Simulation summary

According to DFT-PBEsol, the RuC$_{2}$ (100) surface (space group Pmmn) (t$_{film}$ = 3.8 Å) has a vacuum work function of 4.80 eV. At the DFT-HSE06 level, an ultrathin sheet of Hf$_{2}$SnS$_{6}$ shows an electron affinity (EA) of 5.19 eV. According to B3LYP, the $\mathrm{V_{In}}^{×}$ defect in InGa$_{3}$O$_{6}$ (space group R3) (cell size N$_{atoms}$ = 40) has a computed largest gap near E$_{F}$ of 1.753 eV, a computed occupied-unoccupied gap of 1.294 eV, a net spin magnetic moment per cell of 3 μB and a highest spin moment of any atom of 0.607 μB. In the lab, (In0.25Ga0.75)2O3 (alloy) shows a band gap of 4.55 eV (PLD film). According to PET-MAD-S 1.6 (machine-learned potential), orthorhombic platinum monosilicide (space group Pnma) has a volume per atom of 15.2 Å³ per atom. In experiments on it, the volume is 14.95 Å³/atom (diffraction).